Fe3PbGe2 [Cmmm]; r²SCAN; volume per atom: 16.3 A^3/atom
Mn3Pd5 [No. 65]; revTPSS; volume per atom: 14.3 A^3/atom
KSc2F7 [Cmmm]; r2SCAN+rVV10; volume per atom: 13.8 A^3/atom
V2InC [No. 194]; r²SCAN; volume per atom: 13.2 A^3/atom
Ti [P6/mmm], no spin; r²SCAN; volume per atom: 17.0 A^3/atom [lab value: Ti (P63/mmc): volume = 17.64 Å³/atom (diffraction)]
SrCa2P2 [No. 164]; r2SCAN+rVV10; volume per atom: 28.3 A^3/atom
HoFeAl5 [No. 123]; r²SCAN; volume per atom: 17.3 A^3/atom
ZrTi3N4 [R-3m]; r²SCAN; volume per atom: 10.1 A^3/atom